Computed values

Task: estimate the PBE+U result for murdochite-type Ni6MnO8 in Fm-3m, #225.
Answer: largest local spin magnetic moment μ_spin 3.120 μ_B

Q: What does HSE06 hybrid DFT give for BiCoO2S in Pmm2, #25?
A: The largest local spin magnetic moment μ_spin is 2.719 μ_B.

Task: estimate the LAK result for spinel Mg2VO4 (ferromagnetic (001) sheets with alternating magnetization).
Answer: largest local spin magnetic moment μ_spin 1.007 μ_B

Q: What does DFT (PBE) give for BaFe8Cd3 in I41/amd?
A: The largest local spin magnetic moment μ_spin is 2.600 μ_B.

Q: What does optB86b-vdW+U give for CdMn3Se4 in P3m1, #156 (under biaxial strain of +2.4% in the (0001) plane)?
A: The largest local spin magnetic moment μ_spin is 4.604 μ_B.

Task: estimate the r2SCAN meta-GGA result for CoZnO2 in P3m1, #156 (in the ferromagnetic phase).
Answer: largest local spin magnetic moment μ_spin 2.541 μ_B

Q: What does HSEsol give for pyrophanite (MnTiO3) in R-3 (on the lattice of ZnTiO3)?
A: The largest local spin magnetic moment μ_spin is 4.497 μ_B.
Measurements on unstrained MnTiO3 (R-3) find an ordered moment of 4.529 μB (for Mn, 5 K, neutron powder diffraction).

Task: estimate the PBE+U result for Ca2Mn2SiO7 in P2_1, #4.
Answer: largest local spin magnetic moment μ_spin 3.810 μ_B

Q: What does DFT (PBE) give for a sheet of CrBr3?
A: The largest local spin magnetic moment μ_spin is 2.934 μ_B.

Task: estimate the DFT-LDA result for super-tetragonal bismuth ferrite.
Answer: largest local spin magnetic moment μ_spin 3.865 μ_B
When BiFeO3 (perovskite, R3c) is measured, the ordered moment is 3.7 μB (for Fe, neutron diffraction).

Q: What does HSE03 give for an ultrathin sheet of vanadyl molybdate (uniaxial ΔL/L0 = -1% along the in-plane direction orthogonal to a shortest lattice vector) (remark: doubtful)?
A: The largest local spin magnetic moment μ_spin is 0.642 μ_B.

Q: What does DFT (PBE) give for manganese(II) oxide in R-3m, #166?
A: The largest local spin magnetic moment μ_spin is 4.221 μ_B.
Experimentally, it has an ordered moment of 4.7 μB (NaCl type, rhombohedrally distorted, for Mn).

Task: estimate the PBE+U result for Mg8FeCoO10 in Cm, #8.
Answer: largest local spin magnetic moment μ_spin 3.720 μ_B

Task: estimate the r2SCAN meta-GGA result for neodymium antimonide in I4/mmm, #139.
Answer: largest local spin magnetic moment μ_spin 2.804 μ_B
Experiment gives NdSb (antiferromagnetic phase of rock salt structure, Fm-3m) an ordered moment of 2.9 μB (for Nd).

Q: What does DFT (PBEsol) give for La2RuAlO6 in P4/mmm, #123 (at 7.5 gigapascals) (remark: doubtful)?
A: The largest local spin magnetic moment μ_spin is 0.002 μ_B.

Task: estimate the r2SCAN meta-GGA result for NiNaF3 in Pm-3m (on the lattice of NiHgF3).
Answer: largest local spin magnetic moment μ_spin 1.777 μ_B
Experiment gives unstrained NiNaF3 (perovskite, Pnma) an ordered moment of 2.2 μB (for Ni, neutron diffraction).

Q: What does PBE+U give for Ca3MnNiO6 in R-3c, #167?
A: The largest local spin magnetic moment μ_spin is 3.030 μ_B.
As measured, it has an ordered moment of 2.2 μB (for Mn, neutron powder diffraction).

Task: estimate the DFT (PBE) result for K3MnAs2 in Ibam.
Answer: largest local spin magnetic moment μ_spin 3.650 μ_B

Task: estimate the r2SCAN meta-GGA result for Tl2Fe2O3 in P21/c.
Answer: largest local spin magnetic moment μ_spin 3.520 μ_B

Q: What does PBE+U give for Rb2Li3CoO4 in Ibam, #72?
A: The largest local spin magnetic moment μ_spin is 2.930 μ_B.

Q: What does PBE+U give for Fe2CrSi2O8 in P-1, #2?
A: The largest local spin magnetic moment μ_spin is 4.320 μ_B.

Q: What does DFT (PBEsol) give for BaMnSb2 in I4/mmm, #139 (at 8 gigapascals)?
A: The largest local spin magnetic moment μ_spin is 3.351 μ_B.
Experiment gives BaMnSb2 (I4/mmm) an ordered moment of 3.95 μB (for Mn, at 4 K, by neutron diffraction, on a single crystal).

Task: estimate the optB88-vdW result for ScBi2FeO6 in R3, #146 (+1.5% [0001] uniaxial strain) (remark: not the ground state).
Answer: largest local spin magnetic moment μ_spin 3.928 μ_B

Q: What does DFT (PBE) give for CdMnSe2 in C2/m, #12 (under biaxial strain of +1% in the (010) plane)?
A: The largest local spin magnetic moment μ_spin is 4.587 μ_B.

Q: What does DFT (PBEsol) give for NaMnAs in P4/nmm, #129 (+6.75% shear, axes [110] and [001])?
A: The largest local spin magnetic moment μ_spin is 3.511 μ_B.
Measurements on unstrained NaMnAs (P4/nmm) find an ordered moment of 4.01 μB (for Mn, at 14 K, by neutron diffraction).

Q: What does DFT (PBEsol) give for spinel cobalt gallate (fixed MnGa2O4 cell) (remark: doubtful)?
A: The largest local spin magnetic moment μ_spin is 2.521 μ_B.

Task: estimate the DFT (PBEsol) result for Ce2YScO6 in P3m1, #156 (at 4 gigapascals).
Answer: largest local spin magnetic moment μ_spin 0.879 μ_B

Task: estimate the PBE+U result for Ag2FeGeO4 in Pc, #7.
Answer: largest local spin magnetic moment μ_spin 3.720 μ_B

Task: estimate the r2SCAN meta-GGA result for KMnSi2O6 in C2/c.
Answer: largest local spin magnetic moment μ_spin 3.800 μ_B

Q: What does PBE+U give for KFe2F7 in Cmmm, #65?
A: The largest local spin magnetic moment μ_spin is 4.410 μ_B.

Task: estimate the PW91 result for a sheet of ScFeCl6 (+2% biaxial strain in its plane).
Answer: largest local spin magnetic moment μ_spin 3.888 μ_B

Q: What does PBE+U give for K3NiCrO4 in Cmcm?
A: The largest local spin magnetic moment μ_spin is 2.860 μ_B.